C14H30Cl2N4O8 (space group #1) (at 2 GPa) was studied in PET-MAD-S 1.6+D3(BJ) (machine-learned potential) (remark: without LO-TO splitting), where its top zone-centre optical mode equals 3484 1/cm.

Within HSE06 hybrid DFT, Ca2Sn4BiSb3 (space group #6) (remark: doubtful: it includes the strain energy of another functional's geometry) is found to have a ΔEf of -0.27 eV/atom.

Within DFT (PBEsol), Sc3FeO6 (space group #36) (↑↓↑↓ spin stacking of (001) planes) is found to have a maximum site-projected spin moment of 3.728 μB and a ΔE relative to the FM-initialized calculation of -28.90 meV per Fe atom.

Within EAM (force field), Pt3Co7 (space group #38) is found to have a bulk modulus of 199 GPa.

SrZrO3 (space group Cmcm) (at 7.5 GPa) was studied in DFT (PBEsol), where its effective mass of electrons equals 0.60 m_e.

Within DFT (PBEsol), Co2NiO3 (space group #164) (remark: not the ground state) is found to have a volume of 8.7 Å³/atom.

Within PET-OMat-S (machine-learned potential), LaZr2Ru2 (space group #139) is found to have a ΔEf of -0.33 eV/atom.

When unstrained NaCuSe (P4/nmm) is measured, the volume is 19.11 Å³/atom (diffraction). NaCuSe (space group Cmme) (+2% biaxial strain in the (001) plane) was studied in AM05, where its volume equals 25.0 Å³/atom.

Within r2SCAN meta-GGA, MgCu2O3 (space group Pmmn) (-1% uniaxial strain along [100]) (remark: doubtful: the average over energy may be far from the value at the Fermi level itself, and can even change the other way) is found to have a DOS within ~0.4 eV of EF of 0.348 states/eV per atom.

Ti3Ta3Si4 (space group #38) was studied in r2SCAN meta-GGA, where its ΔEf equals -0.77 eV/atom.

Within DFT (PBEsol), Au2MnSiSe4 (space group #121) is found to have a density ρ of 6.951 g/cm3, a mean nearest-neighbour distance of 2.404 Å, a cell length a of 5.721 Å, a unit-cell edge length c of 11.57 Å and a mean bond length between the Au site and its 4 nearest neighbours of 2.563 Å.

V6AlGa (space group P-4m2) was studied in r2SCAN meta-GGA, where its ΔEf equals -0.21 eV/atom.

Within MACE-MPA-0 (machine-learned potential), K2AgAuS2 (space group #187) (remark: without LO-TO splitting) is found to have a top zone-centre optical mode of 186 1/cm.

Y2ScAlN4 (space group C2/m) was studied in DFT (PBEsol), where its min. optical phonon freq. at Γ (imag. as negative) equals 100.4 1/cm.

Within DFT (PBEsol), Au3PTe2S2 (space group Pc) is found to have a calculated band gap Eg of 0.31 eV.

Within revTPSS, SrGaBO4 (space group #62) is found to have a calculated band gap Eg of 3.82 eV.